Simulation summary

Task: estimate the r2SCAN result for monoclinic Cu1 Pt1 Ti2 in P2_1/m, #11.
Answer: stiffness coefficient c46 -9.8 GPa

Q: What does r2SCAN give for Gd4C2Br3 in Pnma?
A: The largest sphere-integrated spin magnetic moment is 7.06 μ_B and the ΔE (lowest non-altermagnetic order minus lowest altermagnetic order) is -4.3 meV per magnetic atom.

Q: What does r2SCAN give for Ba2ZrTaS6 in P21/c?
A: The density of states at the Fermi level is 0.22 per eV per atom.

Task: estimate the HSE06 result for hexagonal Al1 Cs6 K3 Sb4 in P6_3/mmc, #194.
Answer: computed VBM–CBM gap 1.4 eV

Q: What does HSE06 give for orthorhombic Co1 Cs2 I4 in Pnma, #62?
A: The computed VBM–CBM gap is 3.5 eV.

Task: estimate the r2SCAN+rVV10 result for C2H3KN8O2 in P-1.
Answer: average atomic basin volume of potassium from Bader analysis 19.3 Å^3, average atomic basin volume of carbon from Bader analysis 4.7 Å^3, average atomic basin volume of oxygen from Bader analysis 16.4 Å^3, average atomic basin volume of nitrogen from Bader analysis 12.4 Å^3 and average atomic basin volume of hydrogen from Bader analysis 2.2 Å^3

Task: estimate the r2SCAN+U result for triclinic Cr1 Na4 O4 in P-1, #2.
Answer: band gap pressure coefficient 32.7 meV/GPa, computed band-gap deformation potential dE_g/d ln V -1.93 eV, computed logarithmic volume derivative of the minimum direct bandgap -1.95 eV, log-log slope of magnetic moment versus volume 0.07 and inverse volume compressibility 59.0 GPa

Task: estimate the r2SCAN result for Mn3B2 in P4/mbm.
Answer: orbital-resolved DOS at EF for Mn 3d (eV⁻¹ per Mn atom) 0.84 and orbital-resolved DOS at EF for B 2p (eV⁻¹ per B atom) 0.12

Task: estimate the r2SCAN result for trigonal potassium aluminium tungstate in P-3m1, #164.
Answer: cohesive energy Ec including the spin-orbit interaction 6.08 eV/atom

Measurements on Ce3Pd20Ge6 (Fm-3m) find a volume of 16.62 Å³/atom (diffraction).
Task: estimate the r2SCAN result for Ce3Pd20Ge6 in Fm-3m.
Answer: V/N 17 A^3/atom

Q: What does r2SCAN shifted to the HSE06 gap give for monoclinic Cs2 Cu4 Gd4 S9 in C2/m, #12?
A: The refractive index for 589 nm light polarised at an angle of 15° to the a-axis is 2.65, the index of refraction along b at a wavelength of 589 nm is 2.72 and the 589 nm refractive index for polarization 33° off the c-axis is 2.80.

Q: What does r2SCAN give for hexagonal Ir1 K3 O3 in P6_3/mmc, #194?
A: The formation energy from the elements is -1.2 eV/atom.

Task: estimate the r2SCAN+rVV10 result for Sn3AsTeS in P21/m.
Answer: stiffness coefficient c11 52.0 GPa, stiffness coefficient c12 38.1 GPa, stiffness coefficient c13 9.7 GPa, stiffness coefficient c22 68.8 GPa, stiffness coefficient c23 14.7 GPa and stiffness coefficient c33 48.4 GPa

Task: estimate the r2SCAN+rVV10 result for triclinic C8H9NO2S in P-1, #2.
Answer: me* 3.60 m₀

Q: What does r2SCAN give for tetragonal Au1 Rh2 Ti3 in P4/mmm, #123?
A: The density of states at the Fermi level is 0.77 per eV per atom.

Task: estimate the r2SCAN+rVV10 result for NiAs-type magnesium telluride in P6_3/mmc, #194.
Answer: band gap pressure coefficient 2.5 meV/GPa, computed band-gap deformation potential dE_g/d ln V -0.13 eV, computed logarithmic volume derivative of the minimum direct bandgap -6.80 eV and inverse volume compressibility 51.8 GPa

Task: estimate the r2SCAN+rVV10 result for Na2Ca2US6 in C2/m.
Answer: distance between the nearest uranium and sulfur atoms 2.55 angstrom, distance between the nearest calcium and sulfur atoms 2.79 angstrom and distance between the nearest sodium and sulfur atoms 2.86 angstrom

Task: estimate the r2SCAN+U result for cubic Cr1 Nb3 O12 Sr4 in Im-3m, #229.
Answer: lightness in the CIE L*a*b* color space 35, CIELAB a* (+ red, − green) -3, b* value -16 and C* (CIELAB color) 16

Task: estimate the r2SCAN result for orthorhombic Cu3 La2 in Cmcm, #63 (remark: metallic, and in good metals electrons carry most of the heat).
Answer: ratio of bulk modulus to shear modulus 4.14, compressional wave velocity 3.29 km/s, transverse wave speed cT 1.40 km/s, Debye velocity 1.59 km/s, θD 167 K and minimum lattice thermal conductivity κ_min 0.43 W/m-K

Q: What does r2SCAN+rVV10 give for monoclinic Ba1 Cl8 Ga2 Hf1 in P2/m, #10?
A: The energy above the convex hull is 124 meV atom⁻¹, the atomisation energy per atom is 3.99 eV/atom, the density ρ is 3.51 g/cm³ and the formation energy per atom including spin-orbit coupling is -1.866 eV/atom.

Q: What does r2SCAN give for orthorhombic Co1 Ni1 Zr1 in Imma, #74?
A: The average spin moment per Co atom including induced moments is 0.93 μ_B.

Task: estimate the r2SCAN result for orthorhombic Al1 Au2 Sn2 in Cmc2_1, #36.
Answer: interband contribution to ε2 at 3 eV 13 and interband contribution to ε2 at 5 eV 5.4

Task: estimate the r2SCAN shifted to the HSE06 gap result for monoclinic Bi1 Gd1 O4 in C2/c, #15.
Answer: index of refraction along b at a wavelength of 589 nm 2.38, 589 nm index of refraction with vibration direction approximately normal to (100) 2.39 and 589 nm refractive index for polarization 6° off the c-axis 2.49

Task: estimate the r2SCAN shifted to the HSE06 gap result for monoclinic O4 Rh1 Ta1 in P2/c, #13.
Answer: computed onset–gap separation (E_onset − E_gap) 0.54 eV, direct optical absorption onset E_onset at 10 μm⁻¹ 3.09 eV, α_dir(589 nm) 0.00 per μm and photovoltaic efficiency limit of a 0.5 μm film from direct optical transitions 5.5 %

Task: estimate the r2SCAN shifted to the HSE06 gap result for KIrBeH6 in P312.
Answer: ordinary refractive index at 589 nm 2.06 and refractive index along the c axis at 589 nm 1.86

Q: What does r2SCAN+rVV10 give for triclinic C6H15NO2 in P-1, #2?
A: The principal EFG component Vzz at the N site is 2.31 ×10²¹ V/m², the N-site field-gradient asymmetry parameter is 0.16, the magnitude of e²qQ/h at the N site is 1.14 MHz and the position of the highest-frequency peak in the nitrogen NQR spectrum is 0.902 MHz.

Task: estimate the r2SCAN result for tetragonal RDP.
Answer: average atomic basin volume of rubidium from Bader analysis 26.9 Å^3, average atomic basin volume of hydrogen from Bader analysis 1.1 Å^3, average atomic basin volume of phosphorus from Bader analysis 2.9 Å^3 and average atomic basin volume of oxygen from Bader analysis 17.6 Å^3

Task: estimate the r2SCAN result for HfZrZn in I4mm.
Answer: formation energy from the elements -0.2 eV/atom

Q: What does r2SCAN give for monoclinic La1 Nb3 O9 in C2/m, #12?
A: The electron m* (∥ b) is 0.40 m₀, the electron effective mass along a is 0.42 m₀ and the effective electron mass along c* is 7.2 m₀.

Q: What does r2SCAN give for tetragonal Co1 Cu1 Si2 Zr1 in I-4m2, #119?
A: The magnitude of e²qQ/h at the Co site is 25.6 MHz, the position of the highest-frequency peak in the cobalt NQR spectrum is 5.49 MHz, the principal EFG component Vzz at the Cu site is 0.69 ×10²¹ V/m², the Cu-site field-gradient asymmetry parameter is 0.00, the magnitude of e²qQ/h at the Cu site is 3.65 MHz and the position of the highest-frequency peak in the copper NQR spectrum is 1.82 MHz.

Task: estimate the r2SCAN result for FeRh3Ir4 in C2/m.
Answer: 3d orbital population per Fe atom (occupied states) 6.5, band center ε_3d − EF of occupied Fe states -3.59 eV, 4d orbital population per Rh atom (occupied states) 8.2, band center ε_4d − EF of occupied Rh states -3.23 eV, 5d orbital population per Ir atom (occupied states) 7.9 and band center ε_5d − EF of occupied Ir states -3.72 eV

Q: What does r2SCAN give for monoclinic Ni2 Pd5 Pt2 in C2/m, #12?
A: The nickel site moment is 1.16 μ_B and the platinum site moment is 0.39 μ_B.